formula  symmetry  system  theory  remark  result  experimental value
TlTaF6  Fm-3m  -  DFT-PBEsol  -  static relative permittivity 6  -
Heusler TiPd2Sn  -  -  PBEsol+D3(BJ)-ATM  -  volume 16 Å3/atom  -
Zr2Nb2VN5  P3m1  -  DFT-PBEsol  -  E_form -1.3 eV per atom  -
TaMo5  Cmmm  +1% biaxial strain in the (001) plane  DFT-HSE06  -  density of states within about 0.2 eV of the Fermi energy 0.406 states/eV per atom; total energy per atom referenced to zero strain 4.111 meV atom⁻¹; average in-plane normal stress (+ tensile, − compressive) 4.322 GPa  -
MnGe  P213  -  DFT-r2SCAN  -  net spin moment 1.3 μB/atom  saturation moment per atom 1 μB (cubic B20 (FeSi type), ceramic, high-field magnetisation)
Tl2SnZn2Te4  C2/m  -  DFT-r2SCAN  -  E_form -0.4 eV per atom  -
Ni2BiPTe2  Pm  -  optB88-vdW  doubtful: it includes the strain energy of another functional's geometry  energy of mixing ΔE_mix (reference states: NiPTe and NiBiTe, both in space group P3m1) 6.210 meV atom⁻¹  -
MoIr2  Cmcm  -  DFT-HSE06  -  density of states within about 0.2 eV of the Fermi energy 0.430 states/eV per atom  -
CdZn4S5  R3m  -  DFT-HSE06  -  calculated minimum vertical band gap 2.756 eV  CdZn4S5 (alloy, F-43m): band gap 3.25 eV (film, 190 nm, optical absorption)
HfTaAsP  P-6m2  -  DFT-PBEsol  -  elastic stiffness c33 265.0 GPa; elastic stiffness c44 143.6 GPa; Poisson's ratio (Voigt–Reuss–Hill average) 0.272; polycrystalline P-wave velocity 5.053 km s⁻¹; shear sound speed (polycrystalline) 2.826 km s⁻¹; θD from the mean sound velocity 361.5 K  -
Rh3NiGa2  P-3m1  -  PET-OMat-S (machine-learned potential)  -  elastic stiffness c44 70.18 GPa; Poisson's ratio (Voigt–Reuss–Hill average) 0.326; polycrystalline P-wave velocity 5.357 km s⁻¹; shear sound speed (polycrystalline) 2.721 km s⁻¹; θD from the mean sound velocity 381.1 K  -
Zn2Ge  Fm-3m  -  WC  -  density of states within about 0.4 eV of the Fermi energy 0.249 states/eV per atom  -
Fe4HfSi3  P4/mmm  -  DFT (LDA)  -  volume 11 Å3/atom  -
Ti3RuPd4  P4/mmm  -  DFT-PBEsol  -  lowest zone-centre optic mode frequency (negative when imaginary) 70.88 cm^-1  -
zirconium(IV) sulfide (ZrS2)  P63mc  -  BEEF-vdW  -  calculated band-gap energy 1.3 eV  ZrS2 (P-3m1): band gap 1.82 eV
Hf3TiIn  Imm2  +3% uniaxial strain along [100], other dimensions held  MACE-MPA-0 (machine-learned potential)  -  lowest zone-centre optic mode frequency (negative when imaginary) 50.13 cm^-1  -
Li2CaMgBr4Cl2  P1  -1% [010] uniaxial strain  DFT-PBEsol  without LO-TO splitting  highest phonon wavenumber at q = 0 (without LO–TO splitting) 298 cm^-1  -
RaInO6I  P312  -  DFT (LDA)  -  volume 16 Å3/atom  -
Ca4Nb2S9  P63/m  -  DFT (LDA)  doubtful: it includes the strain energy of another functional's geometry  E_form -1.6 eV per atom  -
BaScNi2Si2  P4mm  -  DFT-HSE06  -  bulk modulus 42 GPa  -
Cd2Hg2Zn3Te7  R3m  -  DFT-HSE06  -  lowest zone-centre optic mode frequency (negative when imaginary) 16.44 cm^-1  -
Be2Ge2P3Sb  C2  -  WC  -  hole eff. mass (directional harmonic avg.) 0.194 m₀  -
Sb2Se2Te  R-3m  -3% [0001] uniaxial strain  rev-vdW-DF2  -  total energy per atom referenced to zero strain 2.845 meV atom⁻¹; uniaxial stress (tension positive) -1.047 GPa  -
Ta4CO  C2/m  -  DFT-r2SCAN  -  calculated band-gap energy 0.0 eV  -